DFT results

CsRbCl2 [P4/mmm] by vdW-DF-cx → volume 31.0 Å³ per atom
Si$_2$CGe [P3m1], (11$\bar{2}$0) facet, film 8.6 angstroms in thickness by DFT-PBEsol → surface energy 0.33 J/m²
ZrTi$_2$NbB$_8$ [Cmmm] by DFT (r2SCAN) → density 5.535 g/cm³, mean distance to the nearest neighbour 1.976 Å, lattice constant a 6.170 Å, lattice constant b 10.68 Å, lattice constant c 3.336 Å, mean distance from Nb to its 12 nearest neighbours 2.445 Å
vanadium(III) chloride (VCl$_3$), substitutional magnesium on the vanadium site in a sheet, 25% Mg substitution by DFT-PBE (remark: doubtful) → density of states within about 0.4 eV of the Fermi level 0.657 states/eV per atom, spin polarisation near the Fermi level 100 %
VNbO$_4$ [Imm2] by optB88-vdW → largest spin moment on one atom 1.612 μB
MgV2O6 [C2/m], (010) surface, 5.2 Å film by PET-OMAD-S (machine-learned potential) → surface energy 0.43 J/m²
NiCu [P$\bar{6}$m2], (11$\bar{2}$0) facet, film 3.7 angstroms in thickness by DFT-PBEsol → surface energy 2.31 J/m²
HfZrCN [P3m1], substitutional tungsten on the zirconium site, 25% W substitution by DFT-PBE → density of states within about 0.4 eV of the Fermi level 0.265 states/eV per atom
ZnAsS [Pnma], (010) facet, film 7.4 angstroms in thickness by DFT (r2SCAN) → mean distance to the nearest neighbour 2.313 Å, distance between the film's outermost nuclei 5.768 Å, shortest distance between two atoms 2.275 Å
boron phosphide (BP) [P6$_3$/mmc], two-dimensional structure, thickness 1 layer by rev-vdW-DF2 → electron affinity 4.33 eV
RhBi, (10-10) film, about 7 Å thick by DFT-PBEsol (remark: doubtful) → density of states within about 0.2 eV of the Fermi level 0.565 states/eV per atom
BaSrSi$_4$ [P2/m], substitutional rubidium on the barium site, site fraction 1/4 by PET-OMAD-S (machine-learned potential) → substitution energy 1.46 eV
Be$_4$PdZn [F$\bar{4}$3m], substitutional nickel on the zinc site, site fraction 1/4 by SevenNet-0 (machine-learned potential) → substitution energy -0.55 eV
SnC [P3m1], Ga substituting for Sn (site 1 of 5), 1 in 15 by DFT-PBEsol → calculated widest gap near the Fermi level 0.882 eV, calculated gap between filled and empty levels 0.000 eV
chalcopyrite copper indium diselenide, (110) facet, film 4.1 angstroms in thickness by DFT (r2SCAN) → ionization energy 5.50 eV; vs measured: CuInSe2 (I-42d): ionisation energy = 5.65 eV (single crystal, (011) face, photoelectron spectroscopy)
galena (lead sulphide), (110) facet, film 4.2 angstroms in thickness by SCAN (remark: doubtful: it includes the strain energy of another functional's geometry) → surface energy 0.26 J/m²
bismuth tribromide (BiBr$_3$) [C2/m] by HSE06@PBE → calculated smallest direct gap 3.422 eV
hafnium trialuminide (HfAl$_3$) [Fmmm] by DFT-PBEsol (remark: doubtful: it relaxed to a cell whose proportions differ from the given one's by over 8%) → density of states within about 0.4 eV of the Fermi level 0.300 states/eV per atom
TaMnSi$_4$ [C2/m], (100) facet, film 15.6 angstroms in thickness by DFT-PBEsol → work function 4.80 eV
In3P2As [P-3m1], Se substituting for P, 1 in 8 by DFT (r2SCAN) → substitution energy -1.30 eV
Sr$_2$TiMnO$_6$ [P4/mmm] by DFT-PBEsol (remark: not the ground state) → lattice constant a 5.410 Å, lattice constant c 3.858 Å, density 5.501 g/cm³, mean distance to the nearest neighbour 2.060 Å, mean distance from Sr to its 12 nearest neighbours 2.713 Å
alpha-germanium monoselenide [Pnma], two-dimensional structure, 2-layer by HSE06@PBE → calculated smallest direct gap 1.457 eV; vs measured: GeSe (Pnma): smallest direct gap = 1.52 eV (nanostructure, 4 layers, diffuse reflectance)
Zr4C3N [Pm-3m], neutral Zr vacancy (next to 4 C and 2 N), 32-atom cell, from the pure elements by PET-OMAD-S (machine-learned potential) → formation energy 7.55 eV
In$_5$Ga$_2$Sb$_7$ [R3m] by DFT (r2SCAN) (remark: doubtful) → density of states within about 0.4 eV of the Fermi level 0.032 states/eV per atom
Mg$_4$ZnO$_5$ [R$\bar{3}$m], substitutional gold on the magnesium site (site 2 of 2), site fraction 1/16 by DFT-PBE → net spin moment of the cell 1.001 μB, largest spin moment on one atom 0.456 μB
VWMoSi$_6$ [Fmm2], (100) facet, film 9.0 angstroms in thickness by DFT-PBEsol → surface energy 2.43 J/m²
AgCl, (001) film, about 11 Å thick by DFT (LDA) → ionization energy 5.86 eV
CuGaSiO4 [#9], Pb_Cu, substituted fraction x = 1/6 by DFT (r2SCAN) → lattice constant a 6.050 Å, lattice constant b 10.65 Å, lattice constant c 5.701 Å, mean distance from the doped site to its 3 nearest neighbours 2.368 Å, change in volume per atom 4.048 %
KBiS2 [R-3m], (11-20) surface, 10.2 Å film by HSE06@PBE → calculated band gap 1.84 eV; vs measured: bulk KBiS2 (R-3m): band gap = 1.55 eV (powder, diffuse reflectance)
Ni$_2$MnFe [P4/mmm], (110) facet, film 7.4 angstroms in thickness by DFT (LDA) (remark: doubtful: it includes the strain energy of another functional's geometry) → surface energy 2.81 J/m²
CrFeAs [P4/nmm], (100) surface, 7.1 Å film by DFT-PBEsol (remark: doubtful) → work function 4.58 eV
Ag$_2$Ni$_3$Sn$_2$ [Cm], (010) facet, film 8.0 angstroms in thickness by DFT (r2SCAN) → surface energy 1.12 J/m²